- tetragonal ZrNbO4 [P4/mmm], +1.6% strain applied along the [001] axis: DFT-LDA theoretical VBM–CBM gap 0.00 eV
- Mg3ZnO4 [Pmmm]: HSE06@PBE theoretical VBM–CBM gap 4.90 eV
- SnPb4SeTe4 [R3m]: LAK theoretical VBM–CBM gap 0.96 eV
- rhombohedral KO3Cl [R3m], in the KO3Br lattice: HSE06@PBE theoretical VBM–CBM gap 6.89 eV; vs measured: unstrained KO3Cl (P21/m): band gap 8.0 eV (reflection and photoemission yield spectra)
- trigonal BiSbTe2 [P3m1], (0001) biaxial strain, ε = +2.4%: DFT-LDA theoretical VBM–CBM gap 0.00 eV
- monoclinic TiPdTe4 [P2/m], in the TiFeTe4 lattice: HSE03 theoretical VBM–CBM gap 0.00 eV
- Ge2SnSiO8 [P1], -0.75% biaxial strain in the (001) plane: HSE06@PBE theoretical VBM–CBM gap 5.16 eV
- TiSe2, isolated sheet: HSEsol theoretical VBM–CBM gap 0.00 eV
- hexagonal ordered ScBr1.5I1.5 [P-6]: PBEsol0 theoretical VBM–CBM gap 3.20 eV
- Tl2Ga2SeTe3 [Cmcm]: HSE06@PBE theoretical VBM–CBM gap 0.97 eV
- trigonal Nb2C [P-3m1], +1.5% strain applied along the [11-20] axis: r2SCAN meta-GGA theoretical VBM–CBM gap 0.00 eV; vs measured: unstrained NbC0.5 (alloy, orthorhombic): band gap 0 eV (a metal, no gap)
- cubic CsPbF3 [Pm-3m]: HSE06@PBE theoretical VBM–CBM gap 3.70 eV
- C, isolated sheet, in-plane strain: +1.2%, biaxial: HSE06 hybrid DFT theoretical VBM–CBM gap 0.00 eV
- rhombohedral ordered In0.6Al0.4P [R3m]: HSEsol theoretical VBM–CBM gap 1.84 eV; vs measured: In0.6Al0.4P (alloy, P63mc): band gap 2.23 eV (nanostructure, 300 K, photoluminescence)
- Al3PAs2 [P3m1]: HSE06 hybrid DFT theoretical VBM–CBM gap 2.15 eV
- trigonal ordered W0.5Mo0.5N [P-3m1], (0001) biaxial strain, ε = -0.5%: DFT-LDA theoretical VBM–CBM gap 0.00 eV
- trigonal W2Ti2C3Si [P-3m1], applied [11-20]–[1-100] shear of +1.2%: r2SCAN meta-GGA theoretical VBM–CBM gap 0.00 eV
- monoclinic Ru2CuAl6 [C2/m], at 10 GPa: r2SCAN meta-GGA theoretical VBM–CBM gap 0.00 eV
- rhombohedral Mg2TiSiO6 [R3], at 6 GPa: r2SCAN0 theoretical VBM–CBM gap 6.27 eV
- GeSb2Te4, isolated sheet: rSCAN theoretical VBM–CBM gap 0.51 eV
- monoclinic AlTaO4 [C2/m]: DFT (PBE) theoretical VBM–CBM gap 4.06 eV
- orthorhombic SrPbHf2O6 [Pmm2]: PBE0@PBE theoretical VBM–CBM gap 5.40 eV
- CaSe [Fm-3m], on the lattice of CaS: HSE06@PBE theoretical VBM–CBM gap 2.84 eV; vs measured: unstrained CaSe (NaCl type, Fm-3m): band gap 3.85 eV (single crystal, 2 K, indirect, X conduction band to Γ valence band)
- tetragonal Cu2RhCoAl4 [P4/mmm]: DFT-LDA theoretical VBM–CBM gap 0.00 eV